Calculated properties

At the r²SCAN+rVV10 level, GeSe3Zn (C2221, orthorhombic) shows a volume of 24.7 Å³/atom. According to DFT-r2SCAN, C5Hf3Ta2 (Immm, orthorhombic) has a volume of 11.9 Å³/atom. At the DFT-r2SCAN level, AgGaHgTe3 (Cm, monoclinic) shows a volume of 32.3 Å³/atom. According to DFT-r2SCAN, Ti4Pt4AlGe3 (P-43m) has a volume of 17.6 Å³/atom. At the r²SCAN+rVV10 level, Ga2InRu (Pmn21, orthorhombic) shows a volume of 19.0 Å³/atom. At the DFT-r2SCAN level, BaHf2KPb2S12TaTi (Pm, monoclinic) shows a volume of 23.5 Å³/atom. When Mg2SiO4 (Pnma) is measured, the volume is 10.37 Å³/atom (diffraction). According to r²SCAN+rVV10, forsterite (Mg2SiO4) (Pnma) has a volume of 10.2 Å³/atom. At the DFT-r2SCAN level, AgAl4Cs3O8 (Cmcm, orthorhombic) shows a volume of 16.2 Å³/atom. At the DFT-r2SCAN level, CoFe3Sc2 (P4332, cubic) shows a volume of 14.5 Å³/atom. As measured, GaBO3 (R-3c) has a volume of 8.53 Å³/atom (100 K, diffraction). At the DFT-HSE06 level, calcite-type gallium borate shows a volume of 8.6 Å³/atom. At the DFT-r2SCAN level, O9Pb3Sb4 (R3c, rhombohedral) shows a volume of 18.9 Å³/atom. According to DFT-r2SCAN, Li5NbO5 (C2/m, monoclinic) has a volume of 9.7 Å³/atom. According to DFT-r2SCAN, H4Mg2Pd (Pnma, orthorhombic) (spin polarization neglected) has a volume of 10.2 Å³/atom. At the DFT-r2SCAN level, TiW3 (Immm, orthorhombic) shows a volume of 15.8 Å³/atom. At the DFT-HSE06 level, Li2MgNb4Ru4Ge4 (P-42m) shows a volume of 14.9 Å³/atom. At the DFT-HSE06 level, Sc3Te5Tl (C2/m, monoclinic) shows a volume of 32.7 Å³/atom.